Computed values

At the PBE+D3(BJ) level, Bi3Te2Se (P3m1, trigonal) (-0.5% biaxial strain parallel to (0001)) shows an average volume per atom of 31.9 Å³/atom. According to rVV10, W2MoS6 (P3m1) (+3% biaxial strain in the (0001) plane) has an average volume per atom of 19.3 Å³/atom. At the PET-OMAD-S (machine-learned potential) level, ordered In0.75Al0.25N (Pm, monoclinic) (+1% uniaxial deformation along [100]) shows an average volume per atom of 14.2 Å³/atom. At the PBE level, Y5Si3C (P6_3/mcm, hexagonal) (+1.2% uniaxial deformation along [1-100]) shows an average volume per atom of 22.2 Å³/atom. At the PBE level, Cs2LiLaCl6 (P4/mmm, tetragonal) shows an average volume per atom of 32.4 Å³/atom. According to r2SCAN, rock-salt LaS (Fm-3m) (+2% biaxial strain in the (001) plane) has an average volume per atom of 26.4 Å³/atom. When unstrained LaS (Fm-3m) is measured, the volume is 24.24 Å³/atom (diffraction). At the PBE+D3(BJ) level, TaPtSe4 (C2/c) (+1.5% uniaxial strain along [010]) shows an average volume per atom of 21.4 Å³/atom. At the GFN1-xTB (tight binding) level, BP (P-6m2, hexagonal) shows an average volume per atom of 11.0 Å³/atom. Experiment gives BP (F-43m) a volume of 11.68 Å³/atom (diffraction). At the LAK level, PbF2 (Fm-3m, cubic) shows an average volume per atom of 17.8 Å³/atom. In experiments on PbF2 (Fm-3m), the volume is 17.38 Å³/atom (diffraction). At the rev-vdW-DF2 level, ZrSn2S6 (C2/m, monoclinic) (-0.75% biaxial strain parallel to (001)) shows an average volume per atom of 22.8 Å³/atom. At the r2SCAN level, VMoC (P3m1, trigonal) (-0.5% biaxial strain parallel to (11-20)) shows an average volume per atom of 11.6 Å³/atom. According to PBE, HfAgGa2 (P4/mmm, tetragonal) (-3% biaxial strain parallel to (001)) has an average volume per atom of 17.0 Å³/atom.